Simulation summary

We ran PBE+U on rhombohedral MgCu3Ni4O8 (space group R-3m, no. 166) and found that its a-axis lattice constant is 5.983 Å and its unit cell dimension c is 14.70 Å.
We ran GGA-PBE on VNi2 (space group I4/mmm) and found that its a-axis lattice constant is 3.015 Å, its unit cell dimension c is 7.689 Å, its calculated density is 7.999 g/cc and its average nearest-neighbor distance is 2.475 Å.
We ran rVV10 on hexagonal WReS4 (space group P-6m2, no. 187) (at a pressure of 1 GPa) and found that its a-axis lattice constant is 3.228 Å, its unit cell dimension c is 12.11 Å, its calculated density is 7.572 g/cc and its average nearest-neighbor distance is 2.430 Å.
When Li16Nb2N8O (space group R-3) (+0.8% biaxial strain in the (0001) plane) is calculated with GGA-PBE, the a-axis lattice constant is 6.022 Å, the unit cell dimension c is 25.28 Å, the calculated density is 2.666 g/cc, the average nearest-neighbor distance is 2.017 Å, the shortest O–neighbor distance in the first coordination shell is 1.950 Å and the longest O bond length in the first coordination shell is 2.054 Å. In experiments on unstrained Li16Nb2N8O (R-3), a = 5.984 Å (single crystal, single-crystal diffraction).
We ran GGA-PBEsol on orthorhombic FeAsCl (space group Pmn21, no. 31) (at a pressure of 7.5 GPa) and found that its a-axis lattice constant is 3.328 Å, its b-axis lattice constant is 5.616 Å, its unit cell dimension c is 4.713 Å, its calculated density is 6.266 g/cc, its average nearest-neighbor distance is 2.217 Å and its shortest Cl–neighbor distance in the first coordination shell is 2.221 Å.
When trigonal Hf2ZrCN2 (space group P3m1, no. 156) is calculated with GGA-PBE, the a-axis lattice constant is 3.253 Å, the unit cell dimension c is 7.961 Å, the calculated density is 11.12 g/cc and the average nearest-neighbor distance is 2.266 Å.
When rhombohedral K3Li3PAs (space group R3m, no. 160) (under biaxial strain of +1.6% in the (0001) plane) is calculated with GGA-PBEsol, the a-axis lattice constant is 5.950 Å, the unit cell dimension c is 21.48 Å, the calculated density is 1.846 g/cc, the average nearest-neighbor distance is 2.774 Å, the shortest K–neighbor distance in the first coordination shell is 3.208 Å and the longest K bond length in the first coordination shell is 3.995 Å.
We ran GGA-PBEsol on CdSiMoO6 (space group P312) (+1.2% uniaxial strain along [1-100]) and found that its a-axis lattice constant is 4.971 Å, its unit cell dimension c is 4.773 Å, its calculated density is 5.453 g/cc, its average nearest-neighbor distance is 1.862 Å, its shortest Cd–neighbor distance in the first coordination shell is 2.304 Å and its longest Cd bond length in the first coordination shell is 2.331 Å.
When hexagonal Al2BN3 (space group P63mc, no. 186) is calculated with r²SCAN, the a-axis lattice constant is 2.949 Å, the unit cell dimension c is 14.29 Å, the calculated density is 3.294 g/cc and the average nearest-neighbor distance is 1.719 Å.
We ran PBE+U on cubic CaCr3Co4O12 (space group Im-3, no. 204) and found that its a-axis lattice constant is 7.338 Å.
When orthorhombic SrHfNi2Ga2 (space group Imm2, no. 44) (at a pressure of 0.5 GPa) is calculated with GGA-PBE (remark: doubtful), the a-axis lattice constant is 3.800 Å, the b-axis lattice constant is 8.155 Å and the average of the 8 shortest interatomic distances from the Hf site is 2.742 Å.
We ran GGA-PBE on rhombohedral NiO (space group R-3m, no. 166) and found that its a-axis lattice constant is 2.972 Å, its unit cell dimension c is 7.217 Å, its calculated density is 6.740 g/cc, its average nearest-neighbor distance is 2.095 Å, its shortest O–neighbor distance in the first coordination shell is 2.095 Å and its longest O bond length in the first coordination shell is 2.095 Å. When it is measured, a = 4.18 Å (NaCl type, rhombohedrally distorted) and the density is 6.79 g/cm³ (trigonal, 296 K, X-ray density).
We ran GGA-PBE on rhombohedral CdZnSn2O6 (space group R3, no. 146) and found that its a-axis lattice constant is 5.458 Å, its unit cell dimension c is 14.65 Å, its calculated density is 6.736 g/cc and its average nearest-neighbor distance is 2.082 Å.
When tetragonal HfSiSe (space group P4/nmm, no. 129) (under biaxial strain of -1% in the (001) plane) is calculated with GGA-PBEsol, the a-axis lattice constant is 3.552 Å, the unit cell dimension c is 8.282 Å, the calculated density is 9.076 g/cc, the average nearest-neighbor distance is 2.649 Å, the shortest Se–neighbor distance in the first coordination shell is 2.717 Å and the longest Se bond length in the first coordination shell is 3.191 Å. As measured, unstrained HfSiSe (tetragonal, P4/nmm) has a = 3.63, c = 8.32 Å and a density of 8.65 g/cm³ (X-ray density).
When t-HfO2 (at a pressure of 8 GPa) is calculated with GGA-PBE, the a-axis lattice constant is 3.552 Å, the unit cell dimension c is 5.123 Å, the calculated density is 10.81 g/cc, the average nearest-neighbor distance is 2.061 Å, the shortest Hf–neighbor distance in the first coordination shell is 2.061 Å and the longest Hf bond length in the first coordination shell is 2.061 Å. Experiment gives HfO2 (phase not stated) at ambient pressure a density of 10.2 g/cm³.
When tetragonal ZrTiNbN3 (space group I4mm, no. 107) (under biaxial strain of -1% in the (001) plane) is calculated with GGA-PBE, the a-axis lattice constant is 3.105 Å, the unit cell dimension c is 13.40 Å, the calculated density is 7.043 g/cc, the average nearest-neighbor distance is 2.150 Å, the shortest Nb–neighbor distance in the first coordination shell is 2.143 Å and the longest Nb bond length in the first coordination shell is 2.371 Å.
When tetragonal Na3ScF2Br4 (space group I4/mmm, no. 139) is calculated with r²SCAN, the a-axis lattice constant is 9.282 Å, the unit cell dimension c is 8.118 Å, the calculated density is 2.239 g/cc and the average nearest-neighbor distance is 2.439 Å.
We ran GGA-PBEsol on orthorhombic Mg3PAs (space group Cmme, no. 67) (uniaxially strained by -2.4% along [001]) and found that its a-axis lattice constant is 8.512 Å, its b-axis lattice constant is 8.761 Å, its unit cell dimension c is 5.924 Å, its calculated density is 2.689 g/cc, its average nearest-neighbor distance is 2.595 Å and its shortest Mg–neighbor distance in the first coordination shell is 2.575 Å.
When orthorhombic GeSi3 (space group Pmma, no. 51) is calculated with r²SCAN, the a-axis lattice constant is 3.883 Å, the b-axis lattice constant is 7.769 Å, the unit cell dimension c is 5.493 Å, the calculated density is 3.144 g/cc and the average nearest-neighbor distance is 2.367 Å.
When B2 CoGa (uniaxially strained by +0.8% along [111]) is calculated with GGA-PBE, the a-axis lattice constant is 2.885 Å, the calculated density is 8.895 g/cc, the average nearest-neighbor distance is 2.493 Å, the shortest Co–neighbor distance in the first coordination shell is 2.493 Å, the longest Co bond length in the first coordination shell is 2.515 Å and the average Poisson strain is -0.200 %. Experiment gives unstrained CoGa (B2, Pm-3m) a = 2.875 Å.
When VMnAl2B2 (space group Amm2) (-1% biaxial strain in the (001) plane) is calculated with GGA-PBEsol, the a-axis lattice constant is 2.928 Å, the b-axis lattice constant is 2.995 Å, the unit cell dimension c is 13.94 Å, the calculated density is 4.932 g/cc, the average nearest-neighbor distance is 2.043 Å and the shortest B–neighbor distance in the first coordination shell is 1.719 Å.
We ran r²SCAN on hexagonal TaNb5C6 (space group P-6, no. 174) (under biaxial strain of -1% in the (0001) plane) and found that its a-axis lattice constant is 5.258 Å, its unit cell dimension c is 6.050 Å, its calculated density is 8.225 g/cc, its average nearest-neighbor distance is 2.162 Å, its shortest Nb–neighbor distance in the first coordination shell is 2.144 Å and its longest Nb bond length in the first coordination shell is 2.209 Å.
When monoclinic W2MoGe2Si4 (space group Cm, no. 8) (uniaxially strained by -1.5% along [010]) is calculated with GGA-PBEsol, the a-axis lattice constant is 8.586 Å, the b-axis lattice constant is 3.183 Å, the unit cell dimension c is 9.761 Å, the calculated density is 9.700 g/cc, the average nearest-neighbor distance is 2.597 Å and the shortest Ge–neighbor distance in the first coordination shell is 2.631 Å.
We ran r²SCAN+D3(BJ) on hexagonal MoReS2Se2 (space group P-6m2, no. 187) (under biaxial strain of +1% in the (0001) plane) and found that its a-axis lattice constant is 3.226 Å, its unit cell dimension c is 12.58 Å, its calculated density is 7.380 g/cc, its average nearest-neighbor distance is 2.466 Å, its shortest S–neighbor distance in the first coordination shell is 2.416 Å and its longest S bond length in the first coordination shell is 2.416 Å.
We ran rev-vdW-DF2 on SnReSe4 (space group P2/m) (at 1.5 GPa) and found that its a-axis lattice constant is 5.548 Å, its b-axis lattice constant is 3.451 Å, its unit cell dimension c is 6.979 Å, its calculated density is 7.739 g/cc, its average nearest-neighbor distance is 2.546 Å and its shortest Re–neighbor distance in the first coordination shell is 2.481 Å.
When monoclinic Nb2W2As3P5 (space group Cm, no. 8) (uniaxially strained by +1% along [010]) is calculated with r²SCAN, the a-axis lattice constant is 8.863 Å, the b-axis lattice constant is 3.312 Å, the unit cell dimension c is 13.42 Å, the calculated density is 7.915 g/cc, the average nearest-neighbor distance is 2.482 Å and the shortest W–neighbor distance in the first coordination shell is 2.495 Å.
When hexagonal Zn5C2Te (space group P-62m, no. 189) (under biaxial strain of -1% in the (0001) plane) is calculated with GGA-PBE, the a-axis lattice constant is 6.321 Å, the unit cell dimension c is 3.882 Å, the calculated density is 5.916 g/cc, the average nearest-neighbor distance is 2.109 Å, the shortest Zn–neighbor distance in the first coordination shell is 1.941 Å and the longest Zn bond length in the first coordination shell is 2.055 Å.
We ran GGA-PBEsol on rhombohedral Zn2STe (space group R3m, no. 160) and found that its a-axis lattice constant is 4.047 Å, its unit cell dimension c is 19.86 Å, its calculated density is 5.137 g/cc and its average nearest-neighbor distance is 2.400 Å.
When orthorhombic SnGeSi4 (space group Imm2, no. 44) is calculated with GGA-PBEsol, the a-axis lattice constant is 3.992 Å, the b-axis lattice constant is 3.998 Å, the unit cell dimension c is 16.98 Å, the calculated density is 3.721 g/cc, the average nearest-neighbor distance is 2.421 Å and the shortest Sn–neighbor distance in the first coordination shell is 2.546 Å.
We ran GGA-PBEsol on tetragonal CuF2 (space group P42/mnm, no. 136) (under biaxial strain of +1.2% in the (001) plane) and found that its a-axis lattice constant is 4.716 Å, its unit cell dimension c is 3.052 Å, its calculated density is 4.967 g/cc, its average nearest-neighbor distance is 1.999 Å, its shortest F–neighbor distance in the first coordination shell is 1.999 Å and its longest F bond length in the first coordination shell is 2.044 Å. When unstrained CuF2 (P21/c) is measured, the density is 4.85 g/cm³.
When hexagonal In7Bi (space group P-6m2, no. 187) is calculated with GGA-PBEsol, the a-axis lattice constant is 6.619 Å, the unit cell dimension c is 5.527 Å, the calculated density is 8.020 g/cc and the average nearest-neighbor distance is 3.293 Å.
We ran GGA-PBEsol on monoclinic W2MoGe3Si3 (space group Cm, no. 8) (uniaxially strained by +0.75% along [001]) and found that its a-axis lattice constant is 8.007 Å, its b-axis lattice constant is 4.598 Å, its unit cell dimension c is 8.043 Å, its calculated density is 9.943 g/cc, its average nearest-neighbor distance is 2.622 Å and its shortest W–neighbor distance in the first coordination shell is 2.612 Å.